First-principles data

With r²SCAN0, we obtain for RbFeS2 (space group C2/c, No. 15) a calculated energy gap of 3.65 eV.
Calculations on yttrium sulfide (space group C2/c, No. 15) with r²SCAN+SOC yield a calculated energy gap of 2.19 eV. As measured, Y2S3 (monoclinic, P21/m) has a band gap of 2.58 eV.
With AM05, we obtain for FeRu2Al (space group R-3m, No. 166) a calculated energy gap of 0.00 eV.
With evGW0@r²SCAN, we obtain for MgCdS2 (space group R3m, No. 160) (+0.5% uniaxial strain along [0001]) a calculated energy gap of 3.46 eV.
With mBEEF, we obtain for VPd2 (space group Immm) (-1.6% uniaxial strain along [001]) a calculated energy gap of 0.00 eV.
Calculations on RbNaLiH3 (space group Imm2, No. 44) with DD-RSH-CAM+SOC yield a calculated energy gap of 5.21 eV.
Calculations on In4NAs3 (space group P3m1, No. 156) (at 3 GPa) with PBEsol yield a calculated energy gap of 0.00 eV.
Calculations on AlBAsSb (space group Pmm2, No. 25) (+4.5% uniaxial strain along [001]) with PBEsol+SOC yield a calculated energy gap of 0.00 eV.
With rVV10, we obtain for InGaSe2Te (space group Cm, No. 8) (-1.5% biaxial strain in the (001) plane) a calculated energy gap of 0.00 eV.
With WC, we obtain for T′-La2CuO4 (space group I4/mmm) a calculated energy gap of 0.00 eV.
With DD-r²SCANH, we obtain for MgHfO3 (space group R-3) a calculated energy gap of 8.09 eV.
Calculations on potassium orthovanadate (space group I-42m, No. 121) (-1% biaxial strain in the (001) plane) with LC-ωPBE yield a calculated energy gap of 10.63 eV.
Calculations on Al2NP (space group P3m1) with HSE06 yield a calculated energy gap of 0.66 eV.
Calculations on rubidium hydrosulfide (space group P2_1/m, No. 11) (-1.5% biaxial strain in the (010) plane) with LDA yield a calculated energy gap of 3.00 eV.
With PBEsol, we obtain for NiAs-type barium oxide (space group P6_3/mmc, No. 194) (started as P63/mmc) a calculated energy gap of 2.43 eV. Experiment gives BaO (Fm-3m) a band gap of 4.2 eV (single crystal).
Calculations on gallium arsenate (space group I-4, No. 82) with HSEsol yield a calculated energy gap of 5.38 eV.
Calculations on Ti2Si3C5 (space group Imm2, No. 44) with M06-SX yield a calculated energy gap of 1.75 eV.
With GLLB-SC, we obtain for YBiS2Se (space group P2/m, No. 10) a calculated energy gap of 2.47 eV.
With HSE06, we obtain for LiHfPdAl (space group F-43m, No. 216) a calculated energy gap of 1.09 eV.
With optB88-vdW, we obtain for Ga3AlN4 (space group Cm) a calculated energy gap of 1.03 eV. When Ga3AlN4 (alloy, P63mc) is measured, the band gap is 3.95 eV (film, 106 nm, 300 K, spectroscopic ellipsometry).
With HSE06, we obtain for Zn2Al3InO8 (space group R-3m, No. 166) a calculated energy gap of 4.59 eV.
Calculations on AuAg (space group I4_1/amd, No. 141) with HSE12s yield a calculated energy gap of 0.00 eV.
With LDA, we obtain for Li3TaO4 (space group C2/m) (-3% biaxial strain in the (001) plane, other dimensions held) a calculated energy gap of 2.15 eV. As measured, unstrained Li3TaO4 (alloy, Fm-3m) has a band gap of 4.65 eV.
With HSE06, we obtain for BeZr (space group Cmcm, No. 63) a calculated energy gap of 0.00 eV.
Calculations on In2Ga2PAs3 (space group R3m) with MGGAC yield a calculated energy gap of 0.98 eV.
Calculations on AgCuScAlS4 (space group I-4, No. 82) with B1WC yield a calculated energy gap of 2.75 eV.
With HISS, we obtain for AgIn2Sn2 (space group Fmm2) a calculated energy gap of 0.00 eV.
Calculations on C40 chromium disilicide (-3% biaxial strain in the (0001) plane, other dimensions held) with DD-r²SCANH yield a calculated energy gap of 0.91 eV. In experiments on unstrained CrSi2 (C40, P6222), the band gap is 0.35 eV (single crystal).
Calculations on Ca2SiF8 (space group C2/m, No. 12) with HSE06 yield a calculated energy gap of 9.56 eV.
With HSE06, we obtain for Ni2CuGa3 (space group P-3m1, No. 164) (on the lattice of Ni2CuAl3) a calculated energy gap of 0.00 eV.
Calculations on SrMgPt2Ga4 (space group Amm2, No. 38) with TPSS yield a calculated energy gap of 0.00 eV.
With SCAN, we obtain for scandium(III) telluride (space group P2_1/m, No. 11) a calculated energy gap of 0.55 eV.